DFT results

Calculations on Cu5FBr4 (I4/mmm) (under 3 GPa pressure) with r2SCAN yield a density of states within about 0.2 eV of the Fermi level of 0.037 states/eV per atom.
Calculations on NbZr2O6 (P-3m1) (+1.2% biaxial strain in the (0001) plane) with PBEsol (remark: doubtful: the average over energy may be far from the value at the Fermi level itself, and can even change the other way) yield a density of states within about 0.2 eV of the Fermi level of 0.676 states/eV per atom.
Measurements on CoPt (P4/mmm) find an ordered moment of 1.7 μB (for Co, on a powder). Calculations on L10 CoPt (P4/mmm) with LAK yield a density of states within about 0.2 eV of the Fermi level of 0.727 states/eV per atom, a mean Fermi velocity of 4.632 10⁵ m/s, a spin polarisation near the Fermi level of -64.02 % and a largest spin moment on one atom of 2.253 μB.
Calculations on LaPt2GeGa (Pmm2) (on the lattice of LaPt2GeSi) with MS2 yield a density of states within about 0.2 eV of the Fermi level of 0.528 states/eV per atom.
Calculations on Ag4S3 (R-3m) with WC yield a density of states within about 0.2 eV of the Fermi level of 0.616 states/eV per atom.
With PBEsol, we obtain for La2NiSiS6 (P4/mmm) (under 15 GPa pressure) a density of states within about 0.2 eV of the Fermi level of 0.281 states/eV per atom.
Calculations on Pb2Ge2Se3Te3 (Cm) with r2SCAN+rVV10 yield a density of states within about 0.2 eV of the Fermi level of 0.510 states/eV per atom.
With optB86b-vdW, we obtain for HfTi3Si3Ge (Pm) a density of states within about 0.2 eV of the Fermi level of 0.287 states/eV per atom.
Measurements on unstrained Ni2MnGa (L2_1, Fm-3m) find an ordered moment of 2.74 μB (for Mn, extrapolated to 0 K by fit, polarised neutron scattering). Calculations on austenitic Ni2MnGa (biaxial ε∥ = +4.5%, (111) plane) with PBE yield a density of states within about 0.2 eV of the Fermi level of 0.702 states/eV per atom, a mean Fermi velocity of 4.238 10⁵ m/s, a spin polarisation near the Fermi level of -37.55 % and a largest spin moment on one atom of 3.755 μB.
Calculations on TaW2Mo2 (C2/m) (biaxial ε∥ = +1.6%, (001) plane) with r2SCAN yield a density of states within about 0.2 eV of the Fermi level of 0.412 states/eV per atom, an energy relative to the unstrained cell of 10.48 meV/atom and a mean in-plane stress, positive in tension of 6.621 GPa.
With PBE, we obtain for ordered PtGe0.5Si0.5 (Pmc21) (+3% biaxial strain parallel to (001), zero out-of-plane strain) a density of states within about 0.2 eV of the Fermi level of 0.291 states/eV per atom, an energy relative to the unstrained cell of 26.98 meV/atom and a mean in-plane stress, positive in tension of 8.216 GPa.
Calculations on Pt2Si (P-62m) with r2SCAN+SOC yield a density of states within about 0.2 eV of the Fermi level of 0.201 states/eV per atom.
With optB88-vdW, we obtain for MnCoAl2 (P4/mmm) (+2.4% biaxial strain parallel to (110), zero out-of-plane strain) a density of states within about 0.2 eV of the Fermi level of 0.714 states/eV per atom, a mean Fermi velocity of 2.795 10⁵ m/s, a spin polarisation near the Fermi level of -65.65 % and a largest spin moment on one atom of 1.629 μB.
With optB88-vdW, we obtain for Li2ScTaS4 (P2/m) (+3% uniaxial deformation along [010], cell otherwise fixed) a density of states within about 0.2 eV of the Fermi level of 0.382 states/eV per atom.
Calculations on C15 ZrMo2 with r2SCAN yield a density of states within about 0.2 eV of the Fermi level of 0.515 states/eV per atom.
Calculations on RbSn2PCl6 (P4/mmm) (biaxial ε∥ = +1.2%, (100) plane) with PBE yield a density of states within about 0.2 eV of the Fermi level of 1.430 states/eV per atom.
Calculations on RuCuAl4 (I422) ([110] axis strained uniaxially by +1%) with PW91 yield a density of states within about 0.2 eV of the Fermi level of 0.512 states/eV per atom.
With r2SCAN, we obtain for TiIrO4 (Cmmm) a density of states within about 0.2 eV of the Fermi level of 0.368 states/eV per atom.
As measured, ZrN (Fm-3m) has a shear modulus of 153 GPa (rock salt, average shear modulus), a Young's modulus of 500 GPa (cubic), a C11 of 471 GPa (rock salt) and a C12 of 88 GPa (295 K, neutron scattering). With LDA, we obtain for rock-salt ZrN (Fm-3m) a density of states within about 0.2 eV of the Fermi level of 0.317 states/eV per atom, a mean Fermi velocity of 10.66 10⁵ m/s, a shear modulus (Hill average) of 166.4 GPa, a Young's modulus (Hill average) of 417.3 GPa, an elastic constant C11 of 617.7 GPa and an elastic constant C12 of 114.6 GPa.
With PBEsol, we obtain for ZnSnN2 (P-6m2) (+2% uniaxial strain along [1-100]) (remark: doubtful) a density of states within about 0.2 eV of the Fermi level of 0.110 states/eV per atom.
With PBE, we obtain for CuInO2 (P4mm) (at 16 GPa) a density of states within about 0.2 eV of the Fermi level of 0.256 states/eV per atom and a mean Fermi velocity of 6.222 10⁵ m/s.
Calculations on Ti3PtSi4 (Pm) with PBE yield a density of states within about 0.2 eV of the Fermi level of 0.633 states/eV per atom.
Calculations on AgCrTe2 (P-3m1) with AM05 yield a density of states within about 0.2 eV of the Fermi level of 0.290 states/eV per atom, a mean Fermi velocity of 4.362 10⁵ m/s, a spin polarisation near the Fermi level of 61.21 % and a largest spin moment on one atom of 3.414 μB.
Calculations on Si4GeC3 (P-43m) (-3% biaxial strain parallel to (110), zero out-of-plane strain) with LDA yield a density of states within about 0.2 eV of the Fermi level of 0.116 states/eV per atom.
Calculations on a two-dimensional (2D) nanosheet of Nb2Se2STe with PBEsol yield a density of states within about 0.2 eV of the Fermi level of 0.857 states/eV per atom.
With PBE+SOC, we obtain for ordered W0.5Mo0.5N (P-3m1) a density of states within about 0.2 eV of the Fermi level of 0.452 states/eV per atom and a mean Fermi velocity of 7.039 10⁵ m/s.
Calculations on Pd2Au3Ag (C2/m) (biaxial ε∥ = +1%, (001) plane) with WC yield a density of states within about 0.2 eV of the Fermi level of 0.355 states/eV per atom.
Calculations on TiMoSe4 (P-6m2) ([0001] axis strained uniaxially by +2%) with PBE+rVV10L (remark: doubtful) yield a density of states within about 0.2 eV of the Fermi level of 0.230 states/eV per atom.
With PBEsol, we obtain for HfNbRe2 (C2/m) (on the lattice of TaNbRe2) a density of states within about 0.2 eV of the Fermi level of 0.520 states/eV per atom and a mean Fermi velocity of 6.157 10⁵ m/s.
With r2SCAN, we obtain for PtNi3Al4 (R3) (with the lattice vectors of PtNi3Si4) (remark: doubtful) a density of states within about 0.2 eV of the Fermi level of 0.218 states/eV per atom.
With PBE, we obtain for Cr3C2N (P-62m) (+0.8% biaxial strain in the (0001) plane) (remark: doubtful) a density of states within about 0.2 eV of the Fermi level of 0.405 states/eV per atom, an energy relative to the unstrained cell of 2.077 meV/atom and a mean in-plane stress, positive in tension of 5.665 GPa.
Calculations on LiNbSe3 (R-3c) with LAK (remark: doubtful) yield a density of states within about 0.2 eV of the Fermi level of 0.103 states/eV per atom.